DFT results

Q: What does PET-MAD-S 1.6+D3(BJ) (machine-learned potential) give for In2NbVO8 (space group Amm2)?
A: The atomic volume is 14.0 Å3/atom.

Q: What does DFT-r2SCAN give for monoclinic BiTa₅ (space group P2/m)?
A: The atomic volume is 18.9 Å3/atom.

Q: What does DFT-PBEsol give for rhombohedral HfMgN₂ (space group R-3m)?
A: The atomic volume is 11.0 Å3/atom.

Task: estimate the DFT-PBEsol result for Co3Si2 (space group C2/m).
Answer: atomic volume 11.2 Å3/atom

Task: estimate the SevenNet-0 (machine-learned potential) result for cubic ordered Mo₀.₂₅W₀.₇₅ (space group Fm-3m).
Answer: atomic volume 16.2 Å3/atom

As measured, ZrPbO3 (Pbam) has a volume of 14.25 Å³/atom (300 K, diffraction).
Q: What does DFT (LDA) give for rhombohedral ZrPbO₃ (space group R3c)?
A: The atomic volume is 13.7 Å3/atom.

Q: What does DFT-PBEsol give for L12 Ni₃Pt (space group Pm-3m)?
A: The atomic volume is 11.7 Å3/atom.

Task: estimate the CAM-B3LYP result for CaZn2TeO6 (space group R3).
Answer: atomic volume 11.9 Å3/atom